DFT results

Ga₂BiSbO₈ (Immm), with the lattice vectors of In₂BiSbO₈ / HSE / calculated smallest direct gap 0.432 eV
Ba2SrWO6 (C2/m), +2.25% biaxial strain in the (010) plane, other dimensions held / GGA-PBEsol / calculated smallest direct gap 2.940 eV
Zn4SSe3 (Pmm2) / evGW0@r2SCAN / calculated smallest direct gap 2.928 eV
Mg₄ZnCdO₆ (C2), +1% axial strain in the [010] direction / HSE12 / calculated smallest direct gap 4.491 eV
InSeCl7 (P1) / r2SCAN0 / calculated smallest direct gap 5.229 eV
magnesium dicarbide (P4₂/mnm), +1.5% isotropic strain within the (110) plane / r2SCAN50 / calculated smallest direct gap 6.669 eV
Sn₄Pb₂STe₅ (P3m1) / HSE / calculated smallest direct gap 0.502 eV
Ca4Zr3O10 (I4/mmm), on the lattice of Sr4Zr3O10 / GGA-PBEsol / calculated smallest direct gap 3.493 eV
Al₂SeSCl₂ (Pm), -1.2% axial strain in the [010] direction / GW (G0W0@HSE06) / calculated smallest direct gap 6.023 eV / median energy of the optical transitions 10.05 eV
POI₃ (Pmn2₁), +1.5% axial strain in the [001] direction / rev-vdW-DF2 / calculated smallest direct gap 1.824 eV
K₄Li₂AlGaP₄ (I222), +1.5% isotropic strain within the (001) plane / Hartree-Fock / calculated smallest direct gap 8.099 eV
CsRbPtH₄ (I4̄m2), -1% axial strain in the [100] direction / r2SCAN0 / calculated smallest direct gap 4.605 eV
silicon(IV) oxide (I4₁/amd) / HSE06@PBE / calculated smallest direct gap 8.937 eV [measured: SiO2 (P42/mnm): optical gap = 8.75 eV (single crystal, 290 K, optical absorption threshold)]
Sr₃SiO (Imma) / r2SCANh / calculated smallest direct gap 0.751 eV [measured: Sr3SiO (Pnma): optical gap = 0.84 eV (from a Tauc plot for a direct gap, at room temperature, by diffuse reflectance, on a pressed powder)]
GaAlAs₂ (P3m1) / evGW0@PBEsol / calculated smallest direct gap 1.723 eV
mercury monobromide (I4/mmm) / HSEsol / calculated smallest direct gap 3.505 eV
C₁₆H₆F₄N₂O₂ (P2₁/c), under 2 GPa pressure / optPBE-vdW / calculated smallest direct gap 0.958 eV
BaSeF₆ (C2) / GGA-PBEsol / calculated smallest direct gap 4.408 eV
TaRuFeIn (F4̄3m) / HSE / calculated smallest direct gap 1.223 eV / shear modulus (Hill average) 134.8 GPa / Young's modulus (Hill average) 338.3 GPa / elastic constant C11 384.9 GPa / elastic constant C12 152.2 GPa / elastic constant C44 148.8 GPa
SnPtS₄ (P3m1), -3% (0001) biaxial strain, out-of-plane dimension fixed / LDA / calculated smallest direct gap 1.375 eV
Cd3ZnS3Te (P3m1), at 3 GPa / r2SCAN0 / calculated smallest direct gap 1.608 eV
Cd4Mg3ZnS2Te6 (Cm) / r²SCAN / calculated smallest direct gap 1.464 eV
chalcopyrite CuAlSe2 (I-42d), -1% uniaxial strain along [001] / HSE / calculated smallest direct gap 2.307 eV / hole mass (harmonic mean over directions) 0.473 m_e / energy relative to the unstrained cell 0.376 meV/atom / uniaxial stress, positive in tension -0.521 GPa [measured: unstrained CuAlSe2 (chalcopyrite, I-42d): band gap = 2.7 eV (direct)]
Cd5S2SeTe2 (Cm) / HSE / calculated smallest direct gap 1.331 eV